Computed values

formula; symmetry; functional; electronic DOS in a window of about ±0.2 eV centered on the Fermi energy [states/eV per atom]; Fermi velocity averaged over the Fermi surface [10⁵ m/s]; spin polarization ratio near the Fermi energy [%]; maximum local spin moment [μB]; orientationally averaged unscreened plasma frequency [eV]; ρ0λ averaged over transport directions [10⁻¹⁶ Ω m²]; lab value
FeAl; Pm-3m; PBEsol; 1.070; 3.212; -72.92; 0.707; 5.915; 5.951; ordered moment 0 μB (for Fe)